Computed values

RPBE predicts that antiperovskite Fe₃NiN(100) has a RPBE ΔE_ads(*O) of -0.782 eV. r2SCAN meta-GGA predicts that Pr2Hf2O7 (Fd-3m) has a V/N of 14.0 Å^3/atom. r2SCAN meta-GGA predicts that Zn₃BeTe₄ (zinc beryllium telluride) (P4̄3m) has a V/N of 27.0 Å^3/atom. Experiment gives Cu2ZnSiTe4 (stannite, I-42m) a density of 5.77 g/cm³ (300 K, X-ray). r²SCAN+rVV10 predicts that Cu₂ZnSiTe₄ (I4̄) has a calculated density of 5.80 g/cm^3, an E_hull (compound itself excluded from the hull) of 8 meV/atom and a crystal binding energy relative to isolated atoms of 3.31 eV atom⁻¹. Measurements on BaCu2Se2 (Pnma) find a band gap of 1.8 eV (powder, 295 K, diffuse reflectance). DD-r²SCANH with spin-orbit coupling predicts that α-BaCu₂Se₂ has a calculated E_gap of 1.70 eV. HSE06 hybrid DFT predicts that LiCuAl₂S₄ (lithium copper aluminum sulfide) (I4̄) has a calculated E_gap of 3.63 eV. r²SCAN+rVV10 gives RbSbSe2 (P-1) an E_f of -0.82 eV atom⁻¹. r²SCAN+rVV10 predicts that CaAs₂P(100) (P1̄) has a surface energy γ of 0.58 J/m2. r2SCAN meta-GGA gives L12 FePd₃ a calculated density of 10.81 g/cm^3, an E_hull (compound itself excluded from the hull) of 2 meV/atom, a crystal binding energy relative to isolated atoms of 4.39 eV atom⁻¹ and a total DOS at the Fermi energy of 0.46 per eV per atom. the study of a defect in HSE06 (with r²SCAN+rVV10's lattice and size correction) gives the magnesium interstitial in ScSbS₃ (P2₁/m) a donor level below the CBM (HSE06) of 0.55 eV and a deepest defect energy level above the VBM or below the CBM, whichever is closer (DFT-HSE06) of 0.55 eV. r2SCAN meta-GGA predicts that Ag₂Al₃ intermetallic (Immm) has a calculated density of 6.03 g/cm^3, an E_hull (compound itself excluded from the hull) of 25 meV/atom, a crystal binding energy relative to isolated atoms of 3.31 eV atom⁻¹ and a total DOS at the Fermi energy of 0.33 per eV per atom. r2SCAN meta-GGA gives the (112) surface plane of LaAl₁₂ intermetallic (I4/mmm) a surface energy γ of 0.97 J/m2. r2SCAN meta-GGA gives GdPtAl2 (Cmcm) a K0 of 98 GPa. derived from HSE06, and from the study of doping limits (r²SCAN+rVV10, against HSE06's band edges) gives CdTe (cadmium telluride) an energy difference between the n-type and p-type doping limits of 2.09 eV. HSEsol gives MgZn15Ti16O48 (R3) a calculated density of 5.29 g/cm^3 and an E_hull (compound itself excluded from the hull) of 40 meV/atom. r²SCAN+rVV10 predicts that Cs8K8Pb15PdCl48 (P1) has a calculated density of 4.02 g/cm^3, an E_hull (compound itself excluded from the hull) of 39 meV/atom and a crystal binding energy relative to isolated atoms of 3.36 eV atom⁻¹. r2SCAN meta-GGA gives Co₂RuSn intermetallic (Fm3̄m) a K0 of 177 GPa. HSEsol predicts that Mg₈HgBe₇Te₁₆ (magnesium mercury beryllium telluride) (I4̄) has a V/N of 27.7 Å^3/atom. r2SCAN meta-GGA predicts that Ta₂VC₃ (tantalum vanadium carbide) (C2/m) has a V/N of 10.5 Å^3/atom. r²SCAN+rVV10 gives BaCdS₂ (barium cadmium sulfide) (Pnma) a net magnetic moment μ of 0.00 μB/atom. derived from HSE06, and from the study of doping limits (r²SCAN, against HSE06's band edges) gives MgBeSi₂P₄ (I4̄) an energy difference between the n-type and p-type doping limits of 1.37 eV. r²SCAN+rVV10 predicts that KSbS₂ (C2/c) has a net magnetic moment μ of 0.00 μB/atom. r2SCAN meta-GGA gives the (111̄) surface plane of Sr₈Fe₃N₈ (strontium iron nitride) (C2/m) a workfunction of 2.30 eV. r2SCAN meta-GGA predicts that Zr4ZnO2 (Cmcm) has an E_f of -1.71 eV atom⁻¹. TASK predicts that Li3AlH6 (R-3) has an excess of the minimum direct energy gap over Eg (DFT, TASK functional) of 0.15 eV. r2SCAN meta-GGA predicts that Ti₂TaSe₄ (titanium tantalum selenide) (C2/m) has an E_f of -1.09 eV atom⁻¹. r²SCAN+rVV10 predicts that In₅Te₃ (indium telluride) (Cmcm) has a net magnetic moment μ of 0.00 μB/atom. r²SCAN+rVV10 gives Er₅As₄Se (Immm) an E_f of -1.91 eV atom⁻¹. derived from PBEsol, and from the RPA on the lowest face (on RPBE's orbitals, with PBEsol's relaxation) gives Pr₂Co₂Al intermetallic (Immm) a shear modulus × atomic spacing / surface energy (RPA) of 4.87. r2SCAN meta-GGA gives Cs4ZnP2 (R-3m) a net magnetic moment μ of 0.00 μB/atom. the study of adsorption in HSE06 (starting from r²SCAN's structures) gives the (100) surface plane of Ru₄ZnP₂ (ruthenium zinc phosphide) (Pnma) (slab: large) a H₂O adsorption energy (HSE06) of -0.20 eV, a NH₃ adsorption energy (HSE06) of -1.05 eV and a HSE06 adsorption energy difference (H₂O minus NH₃) of 0.853 eV. r2SCAN meta-GGA predicts that Dy₃Rh₈Sb₄ (dysprosium rhodium antimonide) (Fm3̄m) has a calculated density of 11.09 g/cm^3, an E_hull (compound itself excluded from the hull) of -7 meV/atom and a total DOS at the Fermi energy of 0.57 per eV per atom.